Within PBEsol, YInGa₂Al₂P₆ in Cm, No. 8 is found to have an electron effective mass m* of 0.22 mₑ.
Within LDA, intermetallic Bi₂Pd in I4/mmm, No. 139 (-2.4% uniaxial strain along [110]) is found to have a D(E) averaged from about 0.2 eV below to about 0.2 eV above EF of 0.396 states/eV per atom, an average Fermi velocity of 9.160 10⁵ m/s, a total energy per atom referenced to zero strain of 2.799 meV atom⁻¹ and a σ (uniaxial, tension positive) of -1.394 GPa.
B₄N₃Sb in Imm2, No. 44 was studied in PBE+D3(BJ), where its D(E) averaged from about 0.2 eV below to about 0.2 eV above EF equals 0.290 states/eV per atom.
ordered Sn₀.₂Si₀.₈ in C2/m, No. 12 (on the lattice of GeSi4) was studied in revTPSS, where its D(E) averaged from about 0.2 eV below to about 0.2 eV above EF equals 0.102 states/eV per atom.
rock-salt HfN in Fm-3m (at 6 GPa) was studied in SCAN (remark: without LO-TO splitting), where its highest optical phonon frequency at Γ equals 510 cm-1.
KSbCuO₃ in Imm2, No. 44 was studied in r2SCAN, where its atomic volume equals 14 Å³ per atom.
4H-SiC in P6₃mc, No. 186 (+3.6% biaxial strain in the (0001) plane, other dimensions held) was studied in PBE, where its lowest optical-branch frequency at the BZ center (negative for an imaginary mode) equals 189.8 cm-1 and its average high-frequency dielectric constant equals 7.326. In experiments on unstrained SiC (4H, P63mc), the electronic permittivity is 6.56 (in the basal plane).
TiCoNi₂Si₈ (titanium cobalt nickel silicide) in Cmmm, No. 65 was studied in PET-OMat-S (machine-learned potential), where its G_Hill equals 47.65 GPa and its Hill-averaged Young's modulus equals 127.6 GPa.
ordered Sr₀.₅Ca₀.₅O in P6̄m2, No. 187 was studied in PBEsol, where its incompressibility equals 99 GPa.
Within PBE, WC-type MoN in P-6m2 (remark: without LO-TO splitting) is found to have a highest optical phonon frequency at Γ of 487 cm-1.
Within PBE+D3, willemite-II Si₃N₄ (remark: doubtful: it includes the strain energy of another functional's geometry) is found to have an E_form of -1.1 eV per atom. When Si3N4 (β, P63) is measured, the formation enthalpy is -1.226 eV/atom.
Pt₆GeIn in P4/mmm, No. 123 (at 1.5 GPa) was studied in PBEsol, where its unit-cell parameter a equals 3.945 Å, its length of lattice vector c equals 7.880 Å, its ρ equals 18.39 g/cm3, its mean nearest-neighbor separation equals 2.757 Å and its average distance from the In site to its 12 nearest neighbors equals 2.817 Å.
intermetallic Mo₃IrCuAl₃ in P3m1, No. 156 (+2% biaxial strain in the (0001) plane) was studied in PBE, where its atomic volume equals 16 Å³ per atom.
Within LDA, CSi₅ in P6̄m2, No. 187 (+0.5% biaxial strain in the (0001) plane) is found to have a D(E) averaged from about 0.4 eV below to about 0.4 eV above EF of 0.128 states/eV per atom.
ordered W₀.₇₅Mo₀.₂₅SeTe₀.₇₅S₀.₂₅ in Pm, No. 6 (+2.25% shear strain between [100] and [010]) was studied in LDA, where its harmonic average of the effective mass of holes over crystal directions equals 1.150 mₑ.
CuIn₂GeO₆ in P6̄m2, No. 187 was studied in r2SCAN (remark: doubtful: it includes the strain energy of another functional's geometry), where its E_form equals -1.5 eV per atom.
Within r2SCAN, Li₄TiCO₆ in C2, No. 5 is found to have an E_form of -2.3 eV per atom.
Within PET-MAD-S 1.6 (machine-learned potential), TiMoCN in R3m, No. 160 is found to have an atomic volume of 10 Å³ per atom.
Within r2SCAN, intermetallic Y₄AgHg₂In in R3̄m, No. 166 is found to have a D(E) averaged from about 0.2 eV below to about 0.2 eV above EF of 0.747 states/eV per atom.
AlAs (aluminum arsenide) (-3% biaxial strain in the (001) plane) was studied in r2SCAN, where its atomic volume equals 22 Å³ per atom. Measurements on unstrained AlAs (F-43m) find a volume of 22.67 Å³/atom (diffraction).
TiO₂-II in Pbcn, No. 60 was studied in PET-MAD-S 1.6+D3(BJ) (machine-learned potential), where its atomic volume equals 10 Å³ per atom. When TiO2 (P42/mnm) is measured, the volume is 10.39 Å³/atom (300 K, diffraction).
intermetallic Ag₂CuAl₂ in Immm, No. 71 (+1% biaxial strain in the (001) plane, other dimensions held) was studied in PBE, where its mean nearest-neighbor separation equals 2.679 Å, its minimum distance from Al to its nearest neighbors equals 2.619 Å and its d_max from Al to its first coordination shell equals 3.011 Å.
ordered GaSe₀.₅S₀.₅ in P6₃mc, No. 186 (+2% uniaxial strain along [1-100]) was studied in HSE06@PBE, where its theoretical Eg^dir equals 1.785 eV.
Within PBEsol, calcite-type ScBO₃ (+3.6% shear strain between [0001] and [1-100]) (remark: doubtful: differences from other cells or methods may come from unequal k-meshes, smearings or other settings; without LO-TO splitting) is found to have a highest optical phonon frequency at Γ of 1218 cm-1.
Within r2SCAN+D3(BJ), ordered MoSe₁.₇₅Te₀.₂₅ in Cm, No. 8 (+2% uniaxial strain along [001]) is found to have a unit-cell parameter a of 26.93 Å, a unit-cell parameter b of 3.316 Å, a length of lattice vector c of 5.878 Å, a ρ of 6.897 g/cm3, a mean nearest-neighbor separation of 2.544 Å and a minimum distance from Te to its nearest neighbors of 2.698 Å.
ordered GaP₀.₂₅As₀.₇₅ in Amm2, No. 38 (+1.5% biaxial strain in the (001) plane) was studied in PBEsol, where its harmonic average of the effective mass of holes over crystal directions equals 0.082 mₑ, its total energy per atom referenced to zero strain equals 3.611 meV atom⁻¹ and its avg. in-plane stress (+ = tension) equals 1.721 GPa.
Within PBE+D3(BJ), HfVSSe₃ in P3m1, No. 156 (+1% uniaxial strain along [1-100], other dimensions held) is found to have a mean nearest-neighbor separation of 2.551 Å, a minimum distance from Se to its nearest neighbors of 2.519 Å and a d_max from Se to its first coordination shell of 2.644 Å.
Within PBEsol, intermetallic AuCuAl₄ in Cccm, No. 66 is found to have an atomic volume of 16 Å³ per atom.
Within PBE, AlYO₃ (aluminum yttrium oxide) in P3m1, No. 156 is found to have an atomic volume of 13 Å³ per atom. Experimentally, AlYO3 (P63/mmc) has a volume of 12.34 Å³/atom (diffraction).
Within GFN1-xTB (tight binding), Ga₂AlAs₃ (gallium aluminum arsenide) in Imm2, No. 44 (+2% biaxial strain in the (001) plane) is found to have a total energy per atom referenced to zero strain of 4.411 meV atom⁻¹ and an avg. in-plane stress (+ = tension) of 1.444 GPa.
Pt3NiGe2Si2 in Pm was studied in PET-OMat-S (machine-learned potential), where its incompressibility equals 154 GPa.
CrFeCl₄ (chromium iron chloride) in Cm, No. 8 (-2.4% biaxial strain in the (001) plane) was studied in LDA, where its theoretical band gap equals 0.0 eV.